h-yttrium manganite [P6_3cm] / HSE06+D3 / calculated direct gap E_g^dir: 2.68 eV [experiment: optical gap 1.35 eV (powder, absorption edge)]
Zn2PN3 [Cmc21], on the r2SCAN structure / LAK / calculated direct gap E_g^dir: 4.20 eV
K3SmAs2S8 [C2/c] / r2SCANh (remark: 4f levels left out) / calculated direct gap E_g^dir: 2.94 eV [experiment: band gap 2.2 eV (UV/vis/NIR spectroscopy)]
rhombohedral perovskite cesium germanium bromide / r²SCAN / calculated direct gap E_g^dir: 1.57 eV
RbBiGeS4 [P2_1/c] / MS2 / calculated direct gap E_g^dir: 2.26 eV
Ba2GdInTe5 [Cmc21], on the r2SCAN+rVV10 structure / r2SCAN0 / calculated direct gap E_g^dir: 2.24 eV
Rb3Ti3O(PO4)3(P2O7) [Pca2_1], r²SCAN-relaxed geometry / r2SCANh / calculated direct gap E_g^dir: 4.02 eV [experiment: band gap 3.54 eV (orthorhombic, UV-Vis diffuse reflectance)]
strontium bismuth niobate (SrBi2Nb2O9) [Cmc2_1] / B3LYP / calculated direct gap E_g^dir: 4.31 eV [experiment: band gap 3.43 eV (orthorhombic)]
tetragonal thallium monoselenide, geometry optimized at the r²SCAN+rVV10 level / CAM-B3LYP / calculated direct gap E_g^dir: 3.44 eV [experiment: smallest direct gap 0.99 eV (in the basal plane, polarised optical measurement)]
α-germanium selenide [Pnma], geometry optimized at the r²SCAN+rVV10 level / r2SCAN0 / calculated direct gap E_g^dir: 2.15 eV [experiment: smallest direct gap 1.21 eV (orthorhombic layered, 300 K, photoreflectance)]
strontium hexaferrite (SrFe12O19) / r2SCANh / calculated direct gap E_g^dir: 2.55 eV [experiment: smallest direct gap 1.7 eV]
calcite-type iron borate [R-3c] / revTPSS / calculated direct gap E_g^dir: 1.12 eV